Calculated properties

Q: What does r2SCAN give for NaCdPS4 (I-4)?
A: The E_f is -0.7 eV/atom.

Task: estimate the PBEsol result for Ti3Co2Ir3 (#189) (-3.6% [0001] uniaxial strain).
Answer: wavenumber of the lowest-lying optical phonon at the Brillouin zone centre (negative if imaginary) 89.41 cm^-1

Task: estimate the r2SCAN result for Ba2RuAlO6 (Fm-3m) (remark: not the ground state).
Answer: wavenumber of the lowest-lying optical phonon at the Brillouin zone centre (negative if imaginary) 141.8 cm^-1

Task: estimate the HSE06 result for SrLaAg2Ge2 (#164).
Answer: density of states within about 0.2 eV of the Fermi energy 0.487 states/eV per atom

Task: estimate the BEEF-vdW result for FeIr3 (#123) ((001) biaxial strain, ε = +2.25%).
Answer: density of states within about 0.4 eV of the Fermi energy 1.133 states/eV per atom, largest local magnetic moment (spin contribution) 2.811 Bohr magnetons, strain-induced change in total energy 17.87 meV atom⁻¹ and ⟨σ_∥⟩ (tension positive) 8.636 GPa

Task: estimate the r2SCAN result for HgScAu2Si2 (#187) ((0001) biaxial strain, ε = +4.5%) (remark: without LO-TO splitting).
Answer: top zone-centre optical mode 284 cm^-1

Q: What does PET-OMat-S (machine-learned potential) give for GaB2N2P (#119) (remark: without LO-TO splitting)?
A: The top zone-centre optical mode is 881 cm^-1.

Task: estimate the AM05 result for Cs2SN2 (#166).
Answer: incompressibility 17 GPa

Task: estimate the EV93 result for NaGaGe (P63/mmc).
Answer: electron effective mass 0.39 mₑ

Q: What does r2SCAN+D4 give for CaIn2O4 (#11)?
A: The average electronic part of the relative permittivity is 3.795 and the polarization-averaged long-wavelength refractive index is 1.948.

Q: What does PET-MAD-S 1.6 (machine-learned potential) give for CaMg2H6 (#123) ((110) biaxial strain, ε = +1.6%)?
A: The strain-induced change in total energy is 1.955 meV atom⁻¹ and the ⟨σ_∥⟩ (tension positive) is 1.626 GPa.

Q: What does r2SCAN give for Sc2SeS2 (#6)?
A: The volume is 23 Å³ per atom.

Task: estimate the PET-OMAD-S (machine-learned potential) result for HfTa2NbC4 (#25).
Answer: incompressibility 280 GPa

Q: What does r2SCAN give for NaMgTeI (#156)?
A: The electron effective mass is 0.22 mₑ.

Q: What does GW (G₀W₀@r2SCAN) give for MgCO3 (#150) (-2% [0001] uniaxial strain)?
A: The calculated lowest direct bandgap is 8.610 eV.

Q: What does PBEsol give for SrMgGa2 (#160) (remark: without LO-TO splitting)?
A: The top zone-centre optical mode is 213 cm^-1.

Task: estimate the r2SCAN result for BaPbF6 (#166).
Answer: volume 16 Å³ per atom
As measured, it has a volume of 15.08 Å³/atom (diffraction).

Q: What does HSE06 give for ordered GaP0.6As0.4 (#8) (at p = 3 GPa)?
A: The calculated electronic band gap is 2.0 eV.
As measured, GaP0.6As0.4 (alloy, F-43m) at ambient pressure has a band gap of 2.1 eV (300 K).

Q: What does WC give for rock-salt CdO (+2.4% (001) biaxial strain, out-of-plane dimension fixed)?
A: The density of states within about 0.2 eV of the Fermi energy is 0.230 states/eV per atom and the avg. Fermi velocity v_F is 2.231 10⁵ m/s.

Task: estimate the SG4 result for Sn3PbSi2 (#44).
Answer: E_f 0.2 eV/atom

Task: estimate the BEEF-vdW result for ZnCdGa4O8 (#12).
Answer: calculated electronic band gap 1.1 eV

Q: What does TPSS give for ordered ZnS0.8Se0.2 (#160) (remark: doubtful: it includes the strain energy of another functional's geometry)?
A: The E_f is -0.7 eV/atom.

Task: estimate the vdW-DF2 result for Ni6Ga4AlTl (#139).
Answer: density of states within about 0.4 eV of the Fermi energy 0.429 states/eV per atom

Q: What does r2SCAN give for Ti6O (#162) (-1% [11-20] uniaxial strain) (remark: without LO-TO splitting)?
A: The top zone-centre optical mode is 510 cm^-1.